[DFT-r2SCAN] Nb5Pt in P-1: a-axis length = 3.380 angstrom, b lattice parameter = 5.376 angstrom, lattice parameter c = 6.414 angstrom, volumetric mass density = 10.43 g/cc, average nearest-neighbor distance ⟨d_NN⟩ = 2.813 angstrom, mean bond length at the Pt site for 14-fold coordination = 3.022 angstrom
[DFT-r2SCAN] YTi2Ru3 in P4/mmm: a-axis length = 3.143 angstrom, lattice parameter c = 9.754 angstrom, volumetric mass density = 8.406 g/cc, average nearest-neighbor distance ⟨d_NN⟩ = 2.698 angstrom, shortest interatomic contact = 2.638 angstrom
[DFT-r2SCAN] Al2B3N5 in Imm2, germanium atom occupying a boron lattice site (GeB) (site 2 of 2), 1 in 15: a-axis length = 2.782 angstrom, b lattice parameter = 13.87 angstrom, lattice parameter c = 4.025 angstrom, average of the 4 shortest interatomic distances from the doping site = 1.846 angstrom, relative change in volume per atom = 2.608 %
[DFT-r2SCAN] dihafnium nitride in P-3m1: a-axis length = 3.225 angstrom, lattice parameter c = 5.162 angstrom, volumetric mass density = 13.25 g/cc, average nearest-neighbor distance ⟨d_NN⟩ = 2.259 angstrom, shortest interatomic contact = 2.259 angstrom
[DFT-r2SCAN] Ti4Co7Ge6 in Im-3m, arsenic atom occupying a germanium lattice site (AsGe), 1 in 12: a-axis length = 7.592 angstrom, average of the 5 shortest interatomic distances from the doping site = 2.341 angstrom, relative change in volume per atom = 0.067 %
[DFT-r2SCAN] Ni4Cu5 in I4/mmm: a-axis length = 7.465 angstrom, lattice parameter c = 3.546 angstrom, volumetric mass density = 9.286 g/cc, average nearest-neighbor distance ⟨d_NN⟩ = 2.446 angstrom, shortest interatomic contact = 2.395 angstrom
[DFT-r2SCAN] Y5Ge3 in P63/mcm, chromium atom occupying a germanium lattice site (CrGe), 1 in 12: a-axis length = 8.515 angstrom, lattice parameter c = 6.441 angstrom, average of the 11 shortest interatomic distances from the doping site = 3.222 angstrom, relative change in volume per atom = 0.743 %
[DFT-PBEsol] InPS in P21/m: a-axis length = 3.914 angstrom, b lattice parameter = 3.669 angstrom, lattice parameter c = 8.354 angstrom, volumetric mass density = 4.934 g/cc, average nearest-neighbor distance ⟨d_NN⟩ = 2.502 angstrom, mean bond length at the P site for 3-fold coordination = 2.410 angstrom
[DFT-r2SCAN] La2Ag3Cu in Pmm2: a-axis length = 3.827 angstrom, b lattice parameter = 4.653 angstrom, lattice parameter c = 8.053 angstrom, volumetric mass density = 7.700 g/cc, average nearest-neighbor distance ⟨d_NN⟩ = 2.831 angstrom, mean bond length at the Cu site for 3-fold coordination = 2.627 angstrom
[DFT-r2SCAN] NaCdSb in P4/nmm: a-axis length = 4.639 angstrom, lattice parameter c = 7.693 angstrom
[DFT-r2SCAN] CsRbCd2Sb2 in P-3m1, tin atom occupying an antimony lattice site (SnSb), 1 in 8: a-axis length = 4.866 angstrom, lattice parameter c = 11.49 angstrom, average of the 3 shortest interatomic distances from the doping site = 2.785 angstrom, relative change in volume per atom = 0.301 %
[DFT-r2SCAN] chalcopyrite-type zinc germanium phosphide, tellurium atom occupying a phosphorus lattice site (TeP), 1 in 16: a-axis length = 5.500 angstrom, lattice parameter c = 10.82 angstrom, average of the 4 shortest interatomic distances from the doping site = 2.642 angstrom, relative change in volume per atom = 2.764 %
[DFT-r2SCAN] Ga2AlAs2Sb in Pm: a-axis length = 7.137 angstrom, b lattice parameter = 4.123 angstrom, lattice parameter c = 10.09 angstrom
[r2SCAN+D3(BJ)] antimony sulfobromide in Pnma: a-axis length = 8.345 angstrom, b lattice parameter = 3.948 angstrom, lattice parameter c = 9.794 angstrom; vs measured: a = 8.26, b = 3.97, c = 9.79 Å (diffraction, on the paper's own axes)
[DFT-r2SCAN] Cd3Zn2S4Te in C2, In substituting for Cd (site 1 of 3), 1 in 9: a-axis length = 5.831 angstrom, b lattice parameter = 29.34 angstrom, lattice parameter c = 4.083 angstrom, relative change in volume per atom = 1.074 %
[DFT-r2SCAN] Zr2VS4Te2, bismuth atom occupying a tellurium lattice site (Bi_{Te}) (next to 2 V and 1 Zr) in a sheet, 1 in 6: a-axis length = 3.601 angstrom, b lattice parameter = 19.33 angstrom, thickness t measured between outermost atomic centres = 4.193 angstrom, average of the 3 shortest interatomic distances from the doping site = 3.156 angstrom, change in the in-plane area per atom = 0.081 %
[DFT-HSE06] Tl2Cu2ZrS4 in C2/m: a-axis length = 13.92 angstrom, b lattice parameter = 3.801 angstrom, lattice parameter c = 7.727 angstrom, volumetric mass density = 6.484 g/cc, average nearest-neighbor distance ⟨d_NN⟩ = 2.531 angstrom, angle between the a and c axes of the conventional cell = 108.9 degrees
[DFT-r2SCAN] CdHgZn2Te4 in Amm2: a-axis length = 4.466 angstrom, b lattice parameter = 8.930 angstrom, lattice parameter c = 12.76 angstrom
[DFT-r2SCAN] HfW3N2 in P4mm: a-axis length = 3.105 angstrom, lattice parameter c = 7.825 angstrom
[r2SCAN+D3(BJ)] tetradymite-type Sb2SeTe2 in R-3m, germanium atom occupying a selenium lattice site (GeSe), 1 in 7: a-axis length = 4.178 angstrom, lattice parameter c = 30.27 angstrom, average of the 6 shortest interatomic distances from the doping site = 2.889 angstrom, relative change in volume per atom = -1.177 %
[DFT-r2SCAN] orthorhombic magnesium silicon nitride in Pna21, tin atom occupying a silicon lattice site (SnSi), 1 in 8: a-axis length = 5.358 angstrom, b lattice parameter = 6.497 angstrom, lattice parameter c = 5.046 angstrom, average of the 4 shortest interatomic distances from the doping site = 2.020 angstrom, relative change in volume per atom = 3.573 %
[DFT-PBEsol] LuBiO4 in P2/c: a-axis length = 5.175 angstrom, b lattice parameter = 5.390 angstrom, lattice parameter c = 5.386 angstrom, volumetric mass density = 9.907 g/cc, average nearest-neighbor distance ⟨d_NN⟩ = 2.096 angstrom, angle between the a and c axes of the conventional cell = 91.64 degrees
[DFT-r2SCAN] HfZr2SiC4 in P3m1, Lu substituting for Zr (site 2 of 2), 12.5% Lu: a-axis length = 3.463 angstrom, lattice parameter c = 11.48 angstrom, average of the 4 shortest interatomic distances from the doping site = 2.266 angstrom, relative change in volume per atom = 0.559 %
[DFT-r2SCAN] Mg3AuN in Pm-3m, oxygen atom occupying a nitrogen lattice site (ON), 1 in 8: a-axis length = 4.223 angstrom, average of the 6 shortest interatomic distances from the doping site = 2.124 angstrom, relative change in volume per atom = -0.258 %